* boron nitride (BN) in P-6m2, applied [1-100]–[0001] shear of +1.5%: GW (G0W0 from PBEsol) calculated band gap E_g 5.93 eV; vs experiment: unstrained BN (P-6m2): optical gap = 6.04 eV (deep-UV cryogenic micro-photoluminescence of the exciton)
* γ-phosphorus(V) nitride in Imm2, (001) plane strained biaxially by -2.4%: rSCAN average electron effective mass 1.02 m₀
* Sr₂HfGeO₆ in Fm-3m, under an applied pressure of 5 GPa: DFT (LDA) calculated minimum direct energy gap 4.835 eV
* ordered Ta₀.₅Nb₀.₅P in Imm2, (001) plane strained biaxially by -0.8%: DFT-PBE maximum first-shell P–neighbour separation r_max 2.534 angstrom, out-of-plane strain normal to (001) 0.780 %
* ordered Hf₀.₇₅Ti₀.₂₅N in Pm-3m: DFT-PBE density of states within about 0.2 eV of the Fermi energy 0.385 states/eV per atom
* tin germanide SnGe₁₁ in P3m1: DFT-PBEsol unit-cell parameter a 4.050 angstrom, lattice parameter c 20.07 angstrom, mass per unit volume 5.344 g cm⁻³, mean nearest-neighbour (NN) spacing 2.477 angstrom
* scandium orthoniobate (ScNbO₄) in Cmmm: DFT-PBE reciprocal of the direction-averaged inverse hole effective mass 2.143 m₀
* Zr₂CSi in Pmmn: DFT-r2SCAN atomic volume 16.3 Å³ per atom
* ordered Mg₀.₅Zn₀.₅O in Pmn2₁: SevenNet-0+D3(BJ) (machine-learned potential) min. optical phonon freq. at Γ (imag. as negative) 111.5 cm-1
* Ga₆P₄SbAs in Cm: rVV10 reciprocal of the direction-averaged inverse hole effective mass 0.136 m₀
* lithium hafnium vanadium oxide Li₂HfVO₄ in P4/mmm: DFT-PBEsol ΔE_f -2.56 eV per atom
* Cr3Fe3Sn2 in P-6m2: DFT-PBEsol atomic volume 13.6 Å³ per atom